Computed values

* tetragonal Sr₄Sc₂C (I4₁/amd), pressurized to 4.5 GPa: TASK theoretical band gap 0.0 eV
* rhombohedral AlGaS₃ (R3m): HSE06+D3 theoretical band gap 1.5 eV
* orthorhombic Fe₅Ni₆Al (Immm), +1.5% [001] uniaxial strain: hybrid DFT (HSE06) theoretical band gap 0.0 eV
* CsNa2PO4 (I-42m): DFT (r2SCAN) theoretical band gap 4.7 eV
* trigonal AlBiSiS (P3m1): rev-vdW-DF2 (remark: doubtful: the gap is so narrow that the bands may be crossed or inverted) theoretical band gap 0.1 eV
* chalcopyrite ZnSiP₂ (I-42d): hybrid DFT (HSE06) theoretical band gap 2.0 eV [experiment: band gap = 2.1 eV (chalcopyrite, earlier experiments on single crystals)]
* CSe2 (Cmce), at 3 GPa: HSE06+D3(BJ) theoretical band gap 1.9 eV
* tetragonal BiOI: LDA+U theoretical band gap 1.5 eV [experiment: band gap = 1.8 eV (PbFCl type, approximate)]
* tetragonal ScTiFe₂C (P4/mmm): hybrid DFT (HSE06) theoretical band gap 0.0 eV
* V2MoO8 (Cmm2), -1% biaxial strain in the (010) plane: evGW0@PBEsol theoretical band gap 2.4 eV
* Ga4Al3PAs6 (R3m): hybrid DFT (HSE06) theoretical band gap 1.9 eV
* cubic Ti₆AlSnC₂ (Fm-3m): HISS theoretical band gap 0.0 eV
* BaSrO2 (P-3m1): DSH theoretical band gap 5.5 eV
* BeHgZn2S3Se (Cm): hybrid DFT (HSE06) theoretical band gap 2.1 eV
* MoClI3 (P63mc): GW (G0W0 from r2SCAN) theoretical band gap 2.5 eV
* tetragonal MnCu₄S₅ (I-4): hybrid DFT (HSE06) theoretical band gap 0.0 eV
* Y6AsS4 (Cmcm): hybrid DFT (HSE06) theoretical band gap 0.0 eV
* Ge5SSe3Te (R3m), R3m order with 29% unlike pairs: hybrid DFT (HSE06) theoretical band gap 0.5 eV
* PdSiS4 (P2/m): r2SCAN+D3(BJ) theoretical band gap 0.4 eV
* MgCdSeTe (R3m): evGW0@PBEsol theoretical band gap 1.9 eV
* rhombohedral Hg₄SrAs₂ (R-3m): TM theoretical band gap 0.0 eV
* rhombohedral Hf₂ZrN₂ (R3m), pressurized to 2.5 GPa: r2SCAN-L theoretical band gap 0.0 eV
* Cr2NiZn (P4/mmm): DFT (r2SCAN) theoretical band gap 0.0 eV
* monoclinic Cd₃Zn₃S₂Se₄ (Pm), +1.6% biaxial strain parallel to (001): hybrid DFT (HSE06) theoretical band gap 1.8 eV
* orthorhombic GaAl₃P₂As₂ (Amm2): MS2 theoretical band gap 1.5 eV
* trigonal ScGe₂SbTe₅ (P3m1), +2% biaxial strain in (0001), no Poisson relaxation: r2SCAN+rVV10 theoretical band gap 0.5 eV
* triclinic AlBrI₂ (P-1), pressurized to 4 GPa: evGW@r2SCAN theoretical band gap 4.9 eV
* tetragonal K₂LiScBr₆ (I4/m): r2SCAN0 theoretical band gap 5.6 eV
* IrCu4Ag (P3m1), +3% uniaxial strain along [11-20]: hybrid DFT (HSE06) theoretical band gap 0.0 eV
* trigonal Ag₂CrO₂ (P-3m1), uud spin arrangement: HSE12s theoretical band gap 0.0 eV
* monoclinic Zn₂Ga₂N₂SO (Pm): DFT (PBEsol) theoretical band gap 0.3 eV
* monoclinic BaSiTe₃ (C2/m): GLLB-SC theoretical band gap 2.0 eV